| Compound | Space group | Functional | Result | experimental value |
|---|---|---|---|---|
| AgMg2InSe4 | Cm | HSE06 | lattice thermal conductivity along the most conductive direction at 300 K from the Boltzmann transport equation with HSE06 2.16 W/(m K) | - |
| cubic La₂O₃ | #206 | first-order quasi-harmonic phonons in HSE06 (with r2SCAN's k-mesh correction) | HSE06 volume at 300 K including vibrational effects 18.43 Å³ per atom; fraction of the positive contribution to thermal expansion canceled by modes with negative Grüneisen parameters at 300 K (HSE06) 2 % | volume = 18.62 Å³/atom (diffraction) |